First-principles data

Compound	Space group	System	Functional	Remark	Result	expt.
Al$_{2}$Y	No. 139	keeping the Mg$_{2}$Y lattice	r²SCAN	-	mean distance to the nearest neighbour 3.122 Å; mean distance from the Al site to its 12 nearest neighbours 3.284 Å	-
Ge$_{2}$AlTaO$_{6}$	No. 25	-	SevenNet-0 (machine-learned potential)	-	lowest optical phonon at the zone centre (negative if imaginary) -208.5 cm⁻¹	-
MgInBr2Cl	P4/mmm	+3% uniaxial strain along [110], other dimensions held	SevenNet-0 (machine-learned potential)	without LO-TO splitting	highest zone-center phonon 269 cm⁻¹	-
Ca6SnO8	Fm-3m	-	PBEsol	-	bulk modulus 106 GPa	-
CsBeAs	P-6m2	-	PBEsol	doubtful	static dielectric constant 11.2	-
CaMgRh$_{2}$N$_{2}$	No. 69	-	PET-MAD-S 1.6 (machine-learned potential)	-	bulk modulus 142 GPa	-
SrCaSn2Te3S	Pm	-	vdW-DF2	-	electron effective mass 0.29 electron masses	-
monoclinic La₃Y₂LuSb₃Bi₃	Cm	-	AM05	doubtful: it includes the strain energy of another functional's geometry	energy of mixing from LaYSbBi and LaLuSbBi in the R3m structure 0.805 meV/atom	-
NaCl-type GaN	-	-	PBEsol	-	volume 9.4 Å³ per atom	GaN (P63mc): volume = 11.52 Å³/atom (diffraction)
Rb$_{3}$LuBr$_{4}$Cl$_{2}$	No. 2	-	r²SCAN	-	static dielectric constant 6.0	-
FeGaGe	No. 129	-	r²SCAN	-	lattice constant a 3.957 Å; lattice constant c 5.416 Å; density 7.760 g/cm³; mean distance to the nearest neighbour 2.447 Å; mean distance from Ga to its 10 nearest neighbours 2.658 Å	-
InTaO4	C2/m	on the lattice of InVO4	PBEsol	without LO-TO splitting	highest zone-center phonon 1021 cm⁻¹	unstrained InTaO4 (P2/c): highest zone-centre phonon = 829 cm⁻¹ (powder, Raman scattering)
L12 Cu$_{3}$Ag	-	-	r²SCAN	-	formation energy 0.10 eV per atom	-
CsNaLiAs	No. 160	-	PBEsol	without LO-TO splitting	highest zone-center phonon 311 cm⁻¹	-
Pt3S8	R-3	-	r2SCAN-L	-	volume 18.5 Å³ per atom	-
LaPbO$_{2}$Br	No. 107	-	mTASK	-	calculated smallest direct gap 5.105 eV	-